Calculated properties

formula & space group & system & experiment & method & remark & result \\
\hline
WAl3 & I4/mmm & - & - & HSE06 & - & formation energy -0.11 eV/atom \\
ordered Hf0.5Ti0.5Cl3 & Fm-3m & - & - & LDA & - & magnetic moment 0.24 μB/atom \\
Co4ZnGa3 & P4/mmm & - & - & r²SCAN & - & density of states within about 0.2 eV of the Fermi level 0.324 states/eV per atom; shear modulus (Hill average) 102.9 GPa; Young's modulus (Hill average) 262.9 GPa; elastic constant C11 292.5 GPa; elastic constant C12 152.8 GPa; elastic constant C13 148.7 GPa \\
Mg2SnO4 & C2/m & - & - & MACE-MPA-0+D3(BJ) (machine-learned potential) & - & formation energy -2.45 eV/atom \\
In2GaAs3 & C2/m & +2% biaxial strain in (001), no Poisson relaxation & - & r²SCAN & - & density of states within about 0.4 eV of the Fermi level 0.324 states/eV per atom; energy relative to the unstrained cell 8.218 meV/atom; mean in-plane stress, positive in tension 2.821 GPa \\
NiSbO2 & C2221 & FM & - & r²SCAN & - & volume 13.6 Å³/atom \\
Cr8Pt & I4/mmm & in the unit cell of V8Pt & - & PBEsol+DMFT & - & largest lasting moment of a d shell in the paramagnet 0.421 μB; largest instantaneous moment of a d shell 2.112 μB; mass enhancement of the quasiparticles 1.422 \\
ilmenite CdSnO3 & R-3 & - & - & r²SCAN & - & electron effective mass 0.20 m_e \\
MgCdPbHgSe4 & I-4 & pressurized to 1.5 GPa & - & r²SCAN & - & volume 29.9 Å³/atom \\
WPtS3Se & P3m1 & - & - & r²SCAN+rVV10 & - & calculated band gap 0.00 eV \\
SiC & P3m1 & +2.25% shear strain between [11-20] and [0001] & unstrained SiC (3C, F-43m): smallest direct gap 6.0 eV (298 K) & mBJ & - & calculated smallest direct gap 3.806 eV \\
Mn2SnPb3 & Fmm2 & (001) in-plane biaxial strain of +1.2% & - & rev-vdW-DF2 & - & magnetic moment 0.94 μB/atom \\
Mo2SnC & R3m & - & - & PET-OMat-S (machine-learned potential) & - & formation energy 0.00 eV/atom \\
C12H14N4O6Zn & P-1 & pressurized to 0.5 GPa & - & r²SCAN+D3(BJ) & - & calculated smallest direct gap 2.761 eV \\
Li2Al & Cmcm & - & - & MACE-MPA-0 (machine-learned potential) & - & volume 16.5 Å³/atom \\
HoMg2 & Fd-3m & - & - & PBEsol & - & magnetic moment 1.17 μB/atom \\
WZ InAs & - & +3% [0001] uniaxial strain & unstrained InAs (F-43m): volume 27.79 Å³/atom (diffraction) & r²SCAN+D4 & - & volume 28.7 Å³/atom \\
SrHgAs & P-6m2 & - & - & PBEsol & - & volume 26.6 Å³/atom \\
CaPbSn2O6 & Pmm2 & - & - & PET-MAD-S 1.6 (machine-learned potential) & - & volume 13.5 Å³/atom \\
Re3Si & Fm-3m & - & - & optB86b-vdW & - & bulk modulus 322 GPa \\
Zr5Al3 & I4/mcm & - & - & GAM & - & density of states within about 0.4 eV of the Fermi level 1.068 states/eV per atom \\
Bi4P3Se & Pm & - & - & HSE06 & doubtful: it relaxed to a cell whose proportions differ from the given one's by over 8% & density of states within about 0.2 eV of the Fermi level 0.290 states/eV per atom \\
CaCu2O3 & Pmmn & - & - & optB88-vdW & - & density of states within about 0.4 eV of the Fermi level 0.299 states/eV per atom \\
C14H4S12 & P-1 & pressurized to 2 GPa & - & CHGNet 0.3.0+D3(BJ) (machine-learned potential) & - & lowest optical phonon at the zone centre (negative if imaginary) 27.15 cm⁻¹ \\